Calculated properties

r2SCAN meta-GGA predicts that CaLa<sub>2</sub>ZrO<sub>6</sub> (#148) has a volume per atom of 14.9 Å³/atom.
DFT (PBEsol) predicts that SrCaMgGa (#216) has a volume per atom of 28.4 Å³/atom.
PET-OMAD-S (machine-learned potential) predicts that Cs<sub>2</sub>K<sub>3</sub>NaH<sub>4</sub>F<sub>2</sub> (#5) has a volume per atom of 22.7 Å³/atom.
MACE-MPA-0 (machine-learned potential) gives Sn<sub>2</sub>Pb<sub>3</sub>Se<sub>2</sub>Te<sub>3</sub> (#160) (uniaxial strain ε = -2.4% along [1-100]) a volume per atom of 32.1 Å³/atom.
MS-B86bl gives Ti<sub>3</sub>Fe<sub>2</sub>Ga (#123) a volume per atom of 13.8 Å³/atom.
HISS gives WRu<sub>3</sub> (#194) a volume per atom of 13.7 Å³/atom.
r2SCAN+rVV10 predicts that MoAlGe (#153) has a volume per atom of 14.9 Å³/atom.
MACE-MPA-0 (machine-learned potential) gives EuSrSb<sub>2</sub>As<sub>2</sub> (#6) a volume per atom of 28.1 Å³/atom.
HSE06 hybrid DFT gives Ca<sub>3</sub>Al (#187) a volume per atom of 36.5 Å³/atom.
rev-vdW-DF2 predicts that NbTiSi<sub>2</sub> (#38) has a volume per atom of 15.1 Å³/atom.
DFT-LDA gives MnFe<sub>7</sub> (#225) (remark: doubtful) a volume per atom of 9.7 Å³/atom.
DFT-LDA gives KRbTlI<sub>3</sub> (#15) a volume per atom of 41.4 Å³/atom.
rVV10 gives Li<sub>2</sub>TeI<sub>6</sub> (#148) a volume per atom of 34.9 Å³/atom.
r2SCAN+D3(BJ) gives La<sub>2</sub>InAl (#123) a volume per atom of 28.8 Å³/atom.
PBEsol+D3(BJ)-ATM gives AuAgCl<sub>6</sub> (#148) (under biaxial strain of -1.5% in the (0001) plane) a volume per atom of 21.8 Å³/atom.
DFT (PBEsol) gives ZrNiCuSi<sub>2</sub> (#119) (uniaxial strain ε = -2.4% along [100]) a volume per atom of 13.6 Å³/atom.
SevenNet-0 (machine-learned potential) predicts that Zn2CdGe3As6 (C2) has a volume per atom of 24.5 Å³/atom.
HSE06 hybrid DFT predicts that In<sub>3</sub>AlO<sub>6</sub> (#187) has a volume per atom of 12.2 Å³/atom.
HSE06 hybrid DFT predicts that pyrargyrite (silver orthothioantimonite) (#161) has a volume per atom of 23.7 Å³/atom. Measurements on Ag3SbS3 (R3c) find a volume of 21.94 Å³/atom (diffraction).
optB86b-vdW gives Co3Ga (Fm-3m) (remark: doubtful) a volume per atom of 11.0 Å³/atom.
HISS+SOC gives CaRh<sub>3</sub>InGe (#187) a volume per atom of 18.4 Å³/atom.
PET-OMAD-S (machine-learned potential) gives GaAl<sub>3</sub>As<sub>2</sub>PSb (#6) (under biaxial strain of -0.5% in the (001) plane) a volume per atom of 23.5 Å³/atom.
PET-MAD-S 1.6 (machine-learned potential) predicts that LaRu2SiAs (I4mm) (+0.5% biaxial strain in the (001) plane) has a volume per atom of 18.3 Å³/atom.
r2SCAN meta-GGA gives Lu<sub>3</sub>GeSe<sub>2</sub> (#71) a volume per atom of 22.8 Å³/atom.